At the r²SCAN+U level, Cu2NiO3 in Pmmn (T = 600 K) shows a lattice thermal conductivity of 8.7 W/(m·K), a lattice contribution to thermal conductivity in the isotopically pure limit of 8.8 W/(m·K), a κL at 100 nm grain size of 5.4 W/(m·K), a lattice heat diffusivity of 2.2 mm²/s, a CV of 3.99 MJ/(m³ K) and a heat-capacity-weighted relative anharmonic linewidth (% of phonon frequency) of 3.9.
At the DFT-r2SCAN level, LaMnN2 in Pmmn (at 300 K) shows a lattice thermal conductivity of 8.2 W/(m·K), a lattice contribution to thermal conductivity in the isotopically pure limit of 8.2 W/(m·K), a κL at 100 nm grain size of 5.4 W/(m·K), a lattice heat diffusivity of 3.2 mm²/s, a CV of 2.54 MJ/(m³ K) and a heat-capacity-weighted relative anharmonic linewidth (% of phonon frequency) of 2.3.
According to DFT-r2SCAN, AlLa3O6 in Cmc21 (T = 600 K) has a κph ∥ a of 1.7 W/(m·K), a lattice thermal conductivity along the b axis of 1.4 W/(m·K) and a κL along c of 2.3 W/(m·K).
At the r²SCAN+U level, AgCrO4Pd in Imma (T = 300 K) shows a κph ∥ a of 6.6 W/(m·K), a lattice thermal conductivity along the b axis of 7.4 W/(m·K) and a κL along c of 5.8 W/(m·K).
At the DFT-r2SCAN level, inverse spinel Mg2O4Sn in Imma (T = 600 K) shows a κph ∥ a of 9.6 W/(m·K), a lattice thermal conductivity along the b axis of 13 W/(m·K) and a κL along c of 9.3 W/(m·K).
At the r²SCAN+U level, FeO3S in R-3 (T = 300 K) shows a lattice thermal conductivity of 2.3 W/(m·K), a lattice contribution to thermal conductivity in the isotopically pure limit of 2.3 W/(m·K), a κL at 100 nm grain size of 1.9 W/(m·K), a lattice heat diffusivity of 0.93 mm²/s, a CV of 2.42 MJ/(m³ K) and a heat-capacity-weighted relative anharmonic linewidth (% of phonon frequency) of 3.3.
According to r²SCAN+rVV10, GeSbTe3 in R-3 (T = 600 K) has a κph ∥ a of 1.2 W/(m·K) and a lattice thermal conductivity along the b axis of 1.2 W/(m·K).
According to r²SCAN+U, BaMnO8S2 in R-3 (T = 300 K) has a κph ∥ a of 2.2 W/(m·K), a lattice thermal conductivity along the b axis of 2.2 W/(m·K) and a κL along c of 1.7 W/(m·K).
At the DFT-r2SCAN level, BaO4Sm2 in Pnma (T = 300 K) shows a κph ∥ a of 2.9 W/(m·K), a lattice thermal conductivity along the b axis of 6.2 W/(m·K) and a κL along c of 2.6 W/(m·K).
According to DFT-r2SCAN, pyrochlore O7Ru2Tm2 (T = 600 K) has a lattice thermal conductivity of 2.4 W/(m·K), a lattice contribution to thermal conductivity in the isotopically pure limit of 2.4 W/(m·K), a κL at 100 nm grain size of 1.9 W/(m·K), a lattice heat diffusivity of 0.72 mm²/s, a CV of 3.34 MJ/(m³ K) and a heat-capacity-weighted relative anharmonic linewidth (% of phonon frequency) of 6.9.
At the r²SCAN+rVV10 level, SbSe3V in Pnma (T = 300 K) shows a lattice thermal conductivity of 2.7 W/(m·K), a lattice contribution to thermal conductivity in the isotopically pure limit of 2.8 W/(m·K), a κL at 100 nm grain size of 1.9 W/(m·K), a lattice heat diffusivity of 1.6 mm²/s, a CV of 1.65 MJ/(m³ K) and a heat-capacity-weighted relative anharmonic linewidth (% of phonon frequency) of 1.2.
At the r²SCAN+rVV10 level, Ba4Sb2O in I4mm (at 300 K) shows a κph ∥ a of 1.4 W/(m·K), a lattice thermal conductivity along the b axis of 1.4 W/(m·K) and a κL along c of 1.0 W/(m·K).
According to DFT-r2SCAN, chalcopyrite Ga0.5Al0.5P (T = 300 K) has a κph ∥ a of 46 W/(m·K), a lattice thermal conductivity along the b axis of 46 W/(m·K) and a κL along c of 46 W/(m·K).
At the r²SCAN+U level, FeGaMgO4 in Imma (T = 300 K) shows a κph ∥ a of 21 W/(m·K), a lattice thermal conductivity along the b axis of 21 W/(m·K) and a κL along c of 22 W/(m·K).
According to DFT-r2SCAN, I6O18Rb2Sn in R-3 (T = 600 K) has a lattice thermal conductivity of 0.87 W/(m·K), a lattice contribution to thermal conductivity in the isotopically pure limit of 0.87 W/(m·K), a κL at 100 nm grain size of 0.82 W/(m·K), a lattice heat diffusivity of 0.37 mm²/s, a CV of 2.34 MJ/(m³ K) and a heat-capacity-weighted relative anharmonic linewidth (% of phonon frequency) of 6.6.
At the DFT-r2SCAN level, AlN in P42/mnm (at 300 K) shows a lattice thermal conductivity of 250 W/(m·K), a lattice contribution to thermal conductivity in the isotopically pure limit of 250 W/(m·K), a κL at 100 nm grain size of 76 W/(m·K), a lattice heat diffusivity of 110 mm²/s, a CV of 2.30 MJ/(m³ K) and a heat-capacity-weighted relative anharmonic linewidth (% of phonon frequency) of 0.23. Experiment gives AlN (P63mc) a thermal conductivity of 260 W/(m K) (ceramic, >99.8% purity).
At the DFT-r2SCAN level, HoNaO7P2 in P21/c (T = 300 K) shows a lattice thermal conductivity of 1.2 W/(m·K), a lattice contribution to thermal conductivity in the isotopically pure limit of 1.2 W/(m·K), a κL at 100 nm grain size of 1.1 W/(m·K), a lattice heat diffusivity of 0.61 mm²/s, a CV of 2.02 MJ/(m³ K) and a heat-capacity-weighted relative anharmonic linewidth (% of phonon frequency) of 4.0.
At the DFT-r2SCAN level, CuZnPdO4 in Imma (at 600 K) shows a κph ∥ a of 11 W/(m·K), a lattice thermal conductivity along the b axis of 14 W/(m·K) and a κL along c of 8.7 W/(m·K).
According to r²SCAN+U, ilmenite-type MnGeO3 in R-3 (at 300 K) has a κph ∥ a of 12 W/(m·K), a lattice thermal conductivity along the b axis of 12 W/(m·K) and a κL along c of 8.1 W/(m·K).
At the r²SCAN+rVV10 level, GaInSe2Te2Zn in P1 (T = 300 K) shows a κph ∥ a of 4.4 W/(m·K), a lattice thermal conductivity along the b axis of 4.7 W/(m·K) and a κL along c of 5.8 W/(m·K).
At the DFT-r2SCAN level, LaPS in Pnma (T = 300 K) shows a lattice thermal conductivity of 5.1 W/(m·K), a lattice contribution to thermal conductivity in the isotopically pure limit of 5.2 W/(m·K), a κL at 100 nm grain size of 3.4 W/(m·K), a lattice heat diffusivity of 3.2 mm²/s, a CV of 1.62 MJ/(m³ K) and a heat-capacity-weighted relative anharmonic linewidth (% of phonon frequency) of 1.0.
According to r²SCAN+rVV10, CuInSrTe3 in P21/m (T = 300 K) has a κph ∥ a of 0.82 W/(m·K), a lattice thermal conductivity along the b axis of 1.4 W/(m·K) and a κL along c of 0.85 W/(m·K).
According to DFT-r2SCAN, Ba6Lu2O18W3 in R-3m (T = 600 K) has a lattice thermal conductivity of 1.5 W/(m·K), a lattice contribution to thermal conductivity in the isotopically pure limit of 1.5 W/(m·K), a κL at 100 nm grain size of 1.4 W/(m·K), a lattice heat diffusivity of 0.58 mm²/s, a CV of 2.67 MJ/(m³ K) and a heat-capacity-weighted relative anharmonic linewidth (% of phonon frequency) of 5.4.
At the r²SCAN+rVV10 level, γ′-GaSe in R-3m (T = 300 K) shows a lattice thermal conductivity of 15 W/(m·K), a lattice contribution to thermal conductivity in the isotopically pure limit of 16 W/(m·K), a κL at 100 nm grain size of 7.2 W/(m·K), a lattice heat diffusivity of 9.6 mm²/s, a CV of 1.58 MJ/(m³ K) and a heat-capacity-weighted relative anharmonic linewidth (% of phonon frequency) of 0.68. Experiment gives GaSe (phase not stated) a thermal conductivity of 9 W/(m K) (in the basal plane).
At the DFT-r2SCAN level, Bi2BrO4Sm in P4/mmm (T = 600 K) shows a κph ∥ a of 4.3 W/(m·K), a lattice thermal conductivity along the b axis of 4.3 W/(m·K) and a κL along c of 0.80 W/(m·K).
At the DFT-r2SCAN level, CuNa2P in Cmcm (T = 300 K) shows a κph ∥ a of 2.8 W/(m·K), a lattice thermal conductivity along the b axis of 2.5 W/(m·K) and a κL along c of 3.9 W/(m·K).
At the r²SCAN+U level, Ag4Ni3O10Sb2 in C2/m (T = 300 K) shows a κph ∥ a of 11 W/(m·K), a lattice thermal conductivity along the b axis of 10 W/(m·K) and a κL along c of 19 W/(m·K).
According to DFT-r2SCAN, BiNa3O4 in P2/c (T = 600 K) has a κph ∥ a of 1.6 W/(m·K), a lattice thermal conductivity along the b axis of 1.3 W/(m·K) and a κL along c of 1.8 W/(m·K).
At the DFT-r2SCAN level, AuGeS in Pmn21 (T = 300 K) (remark: metallic, and in good metals electrons carry most of the heat; the lattice part leaves out scattering by electrons, so may be too high) shows a κph ∥ a of 3.4 W/(m·K), a lattice thermal conductivity along the b axis of 2.4 W/(m·K) and a κL along c of 3.8 W/(m·K).
According to DFT-r2SCAN, InNaO8W2 in P2/c (T = 300 K) has a lattice thermal conductivity of 3.3 W/(m·K), a lattice contribution to thermal conductivity in the isotopically pure limit of 3.3 W/(m·K), a κL at 100 nm grain size of 2.6 W/(m·K), a lattice heat diffusivity of 1.3 mm²/s, a CV of 2.51 MJ/(m³ K) and a heat-capacity-weighted relative anharmonic linewidth (% of phonon frequency) of 1.9.
At the r²SCAN+rVV10 level, stibnite S3Sb2 in Pnma (T = 300 K) shows a lattice thermal conductivity of 1.4 W/(m·K), a lattice contribution to thermal conductivity in the isotopically pure limit of 1.4 W/(m·K), a κL at 100 nm grain size of 1.1 W/(m·K), a lattice heat diffusivity of 0.87 mm²/s, a CV of 1.57 MJ/(m³ K) and a heat-capacity-weighted relative anharmonic linewidth (% of phonon frequency) of 6.2. In the lab, it shows a thermal conductivity of 1.3 W/(m K) (300 K).
At the r²SCAN+rVV10 level, Al2Se3 in P3m1 (T = 600 K) shows a κph ∥ a of 5.0 W/(m·K), a lattice thermal conductivity along the b axis of 5.0 W/(m·K) and a κL along c of 0.84 W/(m·K).